BaSb₂O₆ (barium metaantimonate) (P3̄1m) by DFT-PBEsol → average volume per atom 15.7 Å^3/atom [observed: volume = 15.59 Å³/atom (294 K, diffraction)]
ZnGeN₂ (zinc germanium dinitride) (R3̄m) by DFT-PBEsol → average volume per atom 9.5 Å^3/atom [observed: ZnGeN2 (Pna21): volume = 11.40 Å³/atom (diffraction)]
cristobalite-type boron orthophosphate by DFT-PBEsol → average volume per atom 10.7 Å^3/atom [observed: volume = 10.38 Å³/atom (diffraction)]
BP (boron monophosphide) (Fmm2) by DFT (LDA) → average volume per atom 16.0 Å^3/atom [observed: BP (F-43m): volume = 11.68 Å³/atom (diffraction)]
zinc-blende AlP (F-43m), +0.8% biaxial strain in the (110) plane by GFN1-xTB (tight binding) → average volume per atom 21.7 Å^3/atom
B2 RuTi (Pm-3m) by PW91 → average volume per atom 14.6 Å^3/atom [observed: volume = 14.42 Å³/atom (diffraction)]
defect chalcopyrite ZnGa2Se4 (I-4) by DFT-PBEsol → average volume per atom 23.5 Å^3/atom
Hg₂S (Pn3̄m) by DFT-PBEsol → average volume per atom 35.0 Å^3/atom